DFT results

Formula & Symmetry & Case & Theory & Remark & Result & experiment \\
\hline
NbAl$_{2}$W$_{12}$ & I4/m & - & DFT-PBEsol & - & transverse speed of sound in a polycrystal 2.676 km/s; elastic Debye temperature 356.2 K & - \\
AgSnBi & I4mm & (100)-oriented surface, slab thickness = 8.4 Å & HISS & doubtful & density of states within about 0.2 eV of the Fermi level 0.375 states/eV per atom & - \\
Ba2Ag4Bi3Sb & C222 & Mn substituting for Bi (5-fold site), 1 in 9 & DFT-HSE06 & doubtful & substitution energy 1.39 eV & - \\
Rh$_{4}$Cu & I4/m & (110)-oriented surface, slab thickness = 4.2 Å & DFT-HSE06 & doubtful: it includes the strain energy of another functional's geometry & surface energy 2.70 J/m² & - \\
AgTaSeS2 & Cmcm & - & DFT-r2SCAN & - & energy of mixing from AgTaS3 and AgTaSe3 in the Cmcm structure 17.63 meV/atom & - \\
Hf$_{4}$S$_{2}$Se$_{5}$Te & P3m1 & neutral Se-on-S antisite defect (site 2 of 2), 48 atoms/cell & r²SCAN+D3(BJ) & - & density of states within about 0.4 eV of the Fermi level 0.135 states/eV per atom & - \\
ZrTi$_{2}$Se$_{6}$ & C2/m & two-dimensional structure, thickness 1 layer & r²SCAN+D3(BJ)-ATM & - & electron affinity 5.41 eV & - \\
NbMo5Pt2 & P-4m2 & neutral Nb vacancy, 32-atom cell & DFT-r2SCAN & - & mean outward shift of the defect site's first shell of neighbours -0.069 Å; largest shift of a host atom 0.136 Å & - \\
WNbCr$_{2}$C$_{3}$ & Cm & - & DFT-HSE06 & - & theoretical band gap 0.00 eV & - \\
AuZn & P2$_{1}$3 & (001)-oriented surface, slab thickness = 10.0 Å & DFT-HSE06 & - & theoretical band gap 0.00 eV & bulk AuZn (CsCl type, Pm-3m): band gap 0 eV (a metal, no gap) \\
FeSbTe & Pnma & - & HISS & not the ground state; doubtful: it relaxed to a cell whose proportions differ from the given one's by over 8% & largest spin moment on one atom 2.901 μB & - \\
zircon-type holmium orthovanadate & - & neutral Ho vacancy, 36 atoms/cell & DFT-HSE06 & - & theoretical widest gap near the Fermi level 1.072 eV; theoretical gap between filled and empty levels 0.458 eV; net spin moment of the cell 23 μB; largest spin moment on one atom 4.410 μB & undoped HoVO4 (I41/amd): band gap 3.79 eV (optical absorption) \\
Ba$_{2}$MgBi$_{2}$ & Cmc2$_{1}$ & (110)-oriented surface, slab thickness = 19.2 Å & DFT-HSE06 & - & electron affinity 2.09 eV & - \\
CaIrO$_{4}$ & C2/c & - & DFT-r2SCAN & - & density 5.834 g/cm³; mean distance to the nearest neighbour 1.969 Å; lattice constant c 6.147 Å; mean distance from Ca to its 6 nearest neighbours 2.359 Å & - \\
CaMnCl4 & P2/m & sheet, 1 layer & DFT (LDA) & doubtful: it includes the strain energy of another functional's geometry & formation energy -1.87 eV per atom & - \\
CaZnF$_{5}$ & C2/c & substitutional Hg on the Zn site, substituted fraction x = 1/4 & DFT-r2SCAN & - & lattice constant a 8.980 Å; lattice constant b 6.487 Å; lattice constant c 7.818 Å; mean distance from the doped site to its 6 nearest neighbours 2.094 Å; change in volume per atom 3.271 % & - \\
BSi2P & I-42d & - & r²SCAN+D4 & - & formation energy -0.22 eV per atom & - \\
IrAl6Si2 & P-62m & - & PET-OMat-S (machine-learned potential) & - & bulk modulus 96 GPa & - \\
ScNi$_{2}$Zn & P4/mmm & (110)-oriented surface, slab thickness = 8.8 Å & DFT-r2SCAN & - & surface energy 1.27 J/m² & - \\
CuO (cupric oxide) & P4$_{2}$/mmc & substitutional Br on the O site, substituted fraction x = 1/16 & r²SCAN+rVV10 & - & density of states within about 0.4 eV of the Fermi level 0.556 states/eV per atom & - \\
TiPd7Cu4 & P-3m1 & - & MACE-MPA-0 (machine-learned potential) & - & formation energy -0.24 eV per atom & - \\
Ge2Si3C3 & Pm & N substituting for C (site 1 of 3), 1 in 12 & DFT-PBEsol & - & substitution energy 0.01 eV & - \\
CuAu-ordered copper indium sulfide & P$\bar{4}$m2 & - & MACE-MPA-0 (machine-learned potential) & - & shear modulus (Hill average) 22.99 GPa; Young's modulus (Hill average) 61.38 GPa; elastic constant C11 104.8 GPa; elastic constant C12 32.40 GPa; elastic constant C13 51.85 GPa; elastic constant C33 76.40 GPa & - \\
RbPdF$_{6}$ & R$\bar{3}$m & - & r²SCAN+rVV10 & - & density of states within about 0.2 eV of the Fermi level 1.251 states/eV per atom & - \\